First-principles data

Calculations on FeLiBO3 (space group Cc, No. 9) with PBE+U yield an enthalpy of formation of -2.34 eV per atom. With GW (G₀W₀@PBEsol), we obtain for MoSTe (space group R3m, No. 160) ((0001) biaxial strain, ε∥ = +2.4%, ε⊥ = 0) a calculated band-gap energy of 0.62 eV. Calculations on SnGe3Se3Te (space group P4/mmm) with PBE (remark: doubtful: it includes the strain energy of another functional's geometry) yield an enthalpy of formation of -0.16 eV per atom. As measured, InGaP2 (alloy, F-43m) at ambient pressure has a band gap of 1.9 eV (295 K). With r²SCAN0, we obtain for CuAu-ordered InGaP2 (space group P-4m2, No. 115) (1.5 GPa) a calculated Eg^dir of 2.825 eV.